Simulation summary

- chalcopyrite AgAlSe2: HSE06+D3 volume 24 Å³/atom; vs observed: volume = 23.83 Å³/atom (diffraction)
- TlCuSe2 (I-42d): BEEF-vdW volume 28 Å³/atom; vs observed: volume = 24.81 Å³/atom (diffraction)
- trigonal Se (P3221, No. 154): RPBE (remark: it relaxed far from the starting structure) volume 54 Å³/atom; vs observed: volume = 26.10 Å³/atom (diffraction)
- YbAs (Fm-3m): r2SCAN+D3 volume 24 Å³/atom; vs observed: volume = 23.12 Å³/atom (diffraction)